Simulation summary

compound & symmetry & system & functional & remark & low-frequency dielectric constant & observed \\
\hline
Al3GaC2O2 & Fmm2 & -0.8% uniaxial strain along [010] & DFT (PBEsol) & doubtful & 13 & - \\
wurtzite boron phosphide & P6$_3$mc & - & r2SCAN+D3(BJ) & - & 9 & BP (F-43m): static permittivity 11 \\
B2 N1 P1 & P$\bar{4}$m2 & - & r2SCAN+D3(BJ) & - & 10 & - \\
As2 S4 Sr1 & P1 & - & r2SCAN meta-GGA & - & 19 & - \\
HZO & Pc & - & r2SCAN meta-GGA & - & 19 & Hf0.5Zr0.5O2 (alloy): static permittivity 61 (10 nm film, 1 kHz, zero bias, oxygen-deficient (0.1 s ozone dose), mixed orthorhombic/tetragonal, small-signal capacitance) \\
Al1 Cd1 P1 S1 & R3m & - & DFT (PBEsol) & - & 10 & - \\